Calculated properties

Within DFT-r2SCAN, CuZn2Ga in Pmmn is found to have a volume per atom of 14.0 Å3/atom.
LaPdGaN in P4/nmm, #129 was studied in DFT-r2SCAN, where its volume per atom equals 17.6 Å3/atom.
Ca3AgIn in Cmcm was studied in DFT-r2SCAN, where its volume per atom equals 30.0 Å3/atom.
ScZrInGa in P4mm was studied in DFT-r2SCAN, where its volume per atom equals 20.3 Å3/atom.
Within DFT-r2SCAN, Sc4NiCu2Zn in R-3m, #166 is found to have a volume per atom of 17.0 Å3/atom.
CrRuZn2 in P4mm, #99 was studied in DFT-r2SCAN, where its volume per atom equals 13.5 Å3/atom.
VPd8Al2 in C2/m, #12 was studied in DFT-r2SCAN, where its volume per atom equals 14.6 Å3/atom.
NaTl3Mn2Cl9 in P-3m1, #164 was studied in r2SCAN+U+rVV10, where its volume per atom equals 24.9 Å3/atom.
Within r2SCAN+rVV10, NaLiSn2Br6 in R3, #146 is found to have a volume per atom of 30.6 Å3/atom.
MnGa2F6 in C2/c, #15 was studied in r2SCAN+U, where its volume per atom equals 14.9 Å3/atom.
Within DFT-r2SCAN, SrLa3Pd8 in R3m, #160 is found to have a volume per atom of 20.0 Å3/atom.
Within DFT-r2SCAN, Mn2Pd3Pt3 in Pmmm, #47 is found to have a volume per atom of 14.9 Å3/atom.
Y2Zn4Ga3Al in P-4m2, #115 was studied in DFT-r2SCAN, where its volume per atom equals 17.9 Å3/atom.
Hf4BiSbAs2 in P-6m2, #187 was studied in DFT-r2SCAN, where its volume per atom equals 22.0 Å3/atom.
Within DFT-r2SCAN, Na2UHfSe4 in P2/m is found to have a volume per atom of 24.3 Å3/atom.
Mg3Zn2In2 in C2/m, #12 was studied in DFT-r2SCAN, where its volume per atom equals 20.8 Å3/atom.
RbKPtS2 in Imm2, #44 was studied in r2SCAN+rVV10, where its volume per atom equals 24.8 Å3/atom.
Zr3InCN in P-3m1, #164 was studied in DFT-r2SCAN, where its volume per atom equals 16.1 Å3/atom.
Within r2SCAN+rVV10, Fr2PtP2 in Cmcm is found to have a volume per atom of 32.6 Å3/atom.
Cs4HTeCl in I4mm was studied in r2SCAN+rVV10, where its volume per atom equals 42.8 Å3/atom.
MgPuF5 in C2/c, #15 was studied in DFT-r2SCAN, where its volume per atom equals 15.3 Å3/atom.
Mg5AgGa4 in P4/mmm was studied in DFT-r2SCAN, where its volume per atom equals 18.5 Å3/atom.
Within DFT-r2SCAN, YCuS2 in P3m1 is found to have a volume per atom of 20.2 Å3/atom. When YCuS2 (Pnma) is measured, the volume is 21.06 Å³/atom (diffraction).
Within DFT-r2SCAN, YZr3F15 in C2/c is found to have a volume per atom of 13.2 Å3/atom.
Within r2SCAN+rVV10, Pb2AsAt in R-3m, #166 is found to have a volume per atom of 33.4 Å3/atom.
CaC8O4F4·4H2O in P21/m, #11 was studied in r2SCAN+rVV10, where its volume per atom equals 9.2 Å3/atom.
CaYNi10 in Pmmm, #47 was studied in DFT-r2SCAN, where its volume per atom equals 13.3 Å3/atom.
Within DFT-r2SCAN, LiAmS2 in R-3m is found to have a volume per atom of 21.3 Å3/atom.
Na2Tl3Br5 in C2/m, #12 was studied in r2SCAN+rVV10, where its volume per atom equals 31.4 Å3/atom.
Within DFT-r2SCAN, Ra5CmO6 in C2/m, #12 is found to have a volume per atom of 21.7 Å3/atom.
Sr3Pd8Cu in R3m was studied in DFT-r2SCAN, where its volume per atom equals 19.3 Å3/atom.
La3Al2Si4 in C2/m, #12 was studied in DFT-r2SCAN, where its volume per atom equals 22.3 Å3/atom.